Calculated properties

CsVBr3 (P63/mmc); r2SCAN meta-GGA; mean atomic volume 32.1 A^3/atom; vs lab value: volume 31.36 Å³/atom (diffraction)
K3NbO4 (potassium niobium oxide) (I-43m, No. 217); DFT (PBE); mean atomic volume 19.6 A^3/atom